C3H4N6O (P21/c): calculated and measured properties

### Volume
| source | value | notes |
|---|---|---|
| r2SCAN+rVV10 | 9.48 Å³/atom | calculated |
| lab | 10.09 Å³/atom | 200 K, diffraction |